Simulation summary

| crystal | symmetry | system | functional | remark | result | experimental value |
|---|---|---|---|---|---|---|
| MgZnO2 | P4/mmm | +1.5% biaxial strain in the (001) plane | vdW-DF-cx | - | min. optical phonon freq. at Γ (imag. as negative) 184.0 cm^-1 | - |
| Sn2SSe | R-3m | -1% biaxial strain in the (11-20) plane | PET-OMat-S (machine-learned potential) | - | volume per atom 26.1 Å^3/atom | - |
| As2Be2Ca | P-3m1 | - | r²SCAN | without LO-TO splitting | highest-frequency Γ mode without LO–TO splitting 478 cm^-1 | - |
| Co2PI | P-6m2 | - | PBE+D2 | - | volume per atom 15.4 Å^3/atom | - |
| InGaSb2 | P3m1 | +3% uniaxial strain along [1-100] | HSEsol | doubtful: the step to a band edge, which was taken from another method's bands, may not hold here | computed electronic band gap 0.00 eV | unstrained Ga0.5In0.5Sb (alloy, F-43m): band gap 0.43 eV |
| cubic titanium trialuminide | - | - | GGA-PBEsol | - | volume per atom 15.4 Å^3/atom | - |
| BInNP | P3m1 | - | LDA | doubtful: it includes the strain energy of another functional's geometry | ΔE_f 0.11 eV atom⁻¹ | - |
| LaO7Si2Y | C2 | - | GGA-PBEsol | - | G_VRH 45.58 GPa; VRH Young's modulus 122.2 GPa; Poisson's ratio ν_H in the Hill approximation 0.341; longitudinal acoustic velocity (polycrystalline average) 6.557 km/s; v_t (polycrystal) 3.225 km/s | - |
| LiNbO3-type FeO3Ti | - | - | WC | doubtful: it includes the strain energy of another functional's geometry | structural energy difference relative to the R-3 form 35.38 meV per atom | - |
| Ag2GaInO4 | P2/m | - | MACE-MPA-0 (machine-learned potential) | - | volume per atom 14.0 Å^3/atom | - |
| ZrTiSe2S2 | P3m1 | +0.5% biaxial strain in the (0001) plane | LDA | - | electronic DOS in a window of about ±0.4 eV centered on the Fermi energy 0.244 states/eV per atom | - |
| TlIn3PAs3 | Amm2 | - | GGA-PBE | - | volume per atom 29.4 Å^3/atom | - |
| GeSb2Se4 | R3m | - | rVV10 | - | structural energy difference relative to the I-4m2 form -93.40 meV per atom | - |
| GeSi3 | R3m | -1.5% biaxial strain in the (0001) plane | HSE | - | computed electronic band gap 0.99 eV | - |
| Se8SnTaTi2 | P2/m | - | LDA | doubtful | electronic DOS in a window of about ±0.4 eV centered on the Fermi energy 0.379 states/eV per atom | - |
| FeSe | - | sheet, -1% biaxial strain in its plane | PET-OMAD-S (machine-learned potential) | - | E(ε) − E(0) 2.176 meV per atom; average in-plane stress σ_2D (+ tensile, − compressive) -1.106 N/m | - |
| CrFePtPd | Pmm2 | - | LDA | - | magnetic moment 0.00 Bohr magnetons per atom | - |
| Pb4Pt | P4/nbm | -0.75% biaxial strain in the (100) plane | SCAN | - | computed electronic band gap 0.00 eV | unstrained Pb4Pt (tetragonal, related to C16, P4/nbm): band gap 0 eV (a metal, no gap) |
| Al3AsP2 | Imm2 | - | GGA-PBEsol | - | volume per atom 21.2 Å^3/atom | - |
| HfO6Sr2Zr | P4/mmm | - | r²SCAN | - | ΔE_f -3.58 eV atom⁻¹ | - |
| ZrTa3Si4 | Pmm2 | - | MACE-MPA-0 (machine-learned potential) | doubtful: it relaxed to a cell whose proportions differ from the given one's by over 8% | ΔE_f -0.30 eV atom⁻¹ | - |
| SSeW | - | two-dimensional crystal | HSE | doubtful | EA 3.99 eV | - |
| NiSi2 | Fm-3m | +1.5% uniaxial strain along [001] | GGA-PBEsol | - | volume per atom 13.1 Å^3/atom | unstrained NiSi2 (Fm-3m): volume 13.17 Å³/atom (diffraction) |
| Fe2MgO8Sb2Sr2 | I4/mmm | - | r²SCAN+rVV10 | - | max. atomic spin moment m_s 2.800 Bohr magnetons | - |